compound; symmetry; system; experiment; functional; remark; result
K2NaAlF6; Fm-3m; +2% biaxial strain in the (111) plane, other dimensions held; -; PBEsol; -; electron effective mass m* 0.54 mₑ
GeBi2Sb2S7; P-3m1; -; -; HSE06@PBE; -; theoretical band gap Eg 0.9 eV
TiPtIr2Si4; Pm; +3% uniaxial strain along [001]; -; PBEsol; -; "maximum first-shell bond length around iridium 3.118 Å; average Poisson strain -1.175 %"
Mg2Cd2S3Se; Cmmm; +2% biaxial strain in the (010) plane; -; RPBE; -; theoretical direct gap Eg,dir 0.183 eV
GeTiO3; R-3; -2% biaxial strain in the (0001) plane; -; rev-vdW-DF2; -; V/N 14 Å3/atom
cubic perovskite ScLaO3; -; -; -; SevenNet-0 (machine-learned potential); -; E_f -3.4 eV/atom
WP; P-6m2; -; WP (Pnma): volume 14.39 Å³/atom (diffraction); PBE; -; V/N 15 Å3/atom
HgZnSSe; R3m; uniaxial [0001] strain of -1.2%; -; LDA; without LO-TO splitting; top zone-centre optical mode 310 cm⁻¹
HfMoN2; P-3m1; (10-10) in-plane biaxial strain of -1.6%; -; PET-OMat-S (machine-learned potential); -; V/N 11 Å3/atom
Mo2PtCo; P3m1; -; -; LAK; -; magnetic moment 0.4 μB/atom
Ga6Te3SeS2; -; 2D form; -; HSE06@PBE; -; theoretical direct gap Eg,dir 2.067 eV
ordered In0.75Ga0.25Se; P3m1; -; -; PBEsol+D3; without LO-TO splitting; top zone-centre optical mode 269 cm⁻¹